Computed values

When NbMo in #221 is calculated with PET-OMat-S (machine-learned potential) (remark: without LO-TO splitting), the highest phonon wavenumber at q = 0 (without LO–TO splitting) is 248 1/cm. When P-AuBr is calculated with GW (G0W0 from PBEsol), the computed smallest valence-to-conduction band gap at the same k-point is 2.494 eV. We ran PBEsol on InGaAl₂N₄ in #8 and found that its ΔH_f is -0.84 eV atom⁻¹. When LaYAl2O6 in R32 (-1.2% biaxial strain in the (0001) plane) is calculated with PET-OMat-S (machine-learned potential), the E_strained − E_unstrained is 4.343 meV/atom and the average in-plane stress (tensile positive) is -5.485 GPa. When ordered W₀.₅Mo₀.₅O₃ in #25 (-1.2% biaxial strain in the (001) plane) is calculated with PBE, the average in-plane stress (tensile positive) is -4.675 GPa. We ran r2SCAN on SrAl₂Si₂ in #164 (at 1.5 GPa) and found that its mean atomic volume is 22.1 Å³ per atom. We ran revPBE on Sr₂BiTaO₆ in #25 (remark: doubtful) and found that its CBM effective mass is 2.06 mₑ. When Na₄RhO₄ in #87 is calculated with PBE, the mean atomic volume is 13.9 Å³ per atom. We ran GFN1-xTB (tight binding) on Ga4InP4As in R3m (remark: without LO-TO splitting) and found that its highest phonon wavenumber at q = 0 (without LO–TO splitting) is 370 1/cm. We ran r2SCAN on SiGe7 in Cm (+1% biaxial strain in the (010) plane) and found that its E_strained − E_unstrained is 2.271 meV/atom and its average in-plane stress (tensile positive) is 1.827 GPa. When ZrPCl in #156 is calculated with r2SCAN+rVV10 (remark: doubtful), the CBM effective mass is 1.28 mₑ. We ran LDA on Ag₂YInSe₄ in #82 and found that its volumetric mass density is 5.576 g/cm³, its mean distance to the closest neighbouring atom is 2.594 Å, its cell length a is 5.963 Å, its unit cell dimension c is 12.32 Å and its average Se-site bond length (4 nearest neighbors) is 2.612 Å. When ScLuAl₂O₆ in #164 (at 5 GPa) is calculated with PBEsol, the mean atomic volume is 10.5 Å³ per atom. We ran optB88-vdW on Co2TiAg in Pmm2 and found that its N(E) within ~0.2 eV of E_F is 0.939 states/eV per atom, its average Fermi velocity is 2.348 10⁵ m/s, its spin polarization P close to the Fermi level is -18.31 % and its max. atomic spin moment m_s is 0.834 Bohr magnetons. We ran PET-OMat-S (machine-learned potential) on D023 HfAl₃ (+3% biaxial strain in the (110) plane, other dimensions held) and found that its E_strained − E_unstrained is 22.34 meV/atom and its average in-plane stress (tensile positive) is 6.535 GPa. When a 2D sheet of ScTeCl (+3% biaxial strain in its plane) is calculated with r2SCAN (remark: doubtful), the ionization energy is 5.30 eV. When ScTaPd6 in P4/mmm (+3% uniaxial strain along [110], other dimensions held) is calculated with PBEsol (remark: doubtful), the N(E) within ~0.2 eV of E_F is 0.256 states/eV per atom. We ran PBE on TiTaC in #156 (remark: doubtful: the cell is unstable against strain in DFT) and found that its C11 is 403.1 GPa, its C12 is 100.1 GPa, its C13 is 86.33 GPa, its C33 is 377.4 GPa and its C44 is -55.64 GPa. When TlBiSe2 in R-3m (+2.4% biaxial strain in the (0001) plane) is calculated with r2SCAN (remark: doubtful: the gap is so narrow that the bands may be crossed or inverted), the computed electronic band gap is 0.13 eV. We ran PBE+D3(BJ) on Tl₂Ga₂Se₃Te in #156 (-2.4% uniaxial strain along [11-20]) and found that its cell length a is 4.020 Å, its unit cell dimension c is 16.45 Å, its volumetric mass density is 6.690 g/cm³, its mean distance to the closest neighbouring atom is 2.636 Å, its shortest center-to-vertex distance in the Tl coordination polyhedron is 2.705 Å and its maximum distance from Tl to its first-shell neighbors is 2.866 Å. We ran PBE on a 2D sheet of SnPbTe₂ (remark: doubtful) and found that its ionization energy is 4.25 eV. When AlCl3 in R-3c is calculated with LDA, the mean atomic volume is 19.2 Å³ per atom. When AlCl3 (C2/m) is measured, the volume is 22.09 Å³/atom (diffraction). We ran PBE+D3(BJ) on ordered In₀.₅Al₀.₅N in #156 (+0.75% uniaxial strain along [1-100]) and found that its CBM effective mass is 0.15 mₑ. We ran PBEsol on a sheet of In6TeS5 (-1.5% uniaxial strain along a shortest lattice vector) (remark: doubtful) and found that its hole effective mass m_h* harmonically averaged over directions is 3.253 mₑ.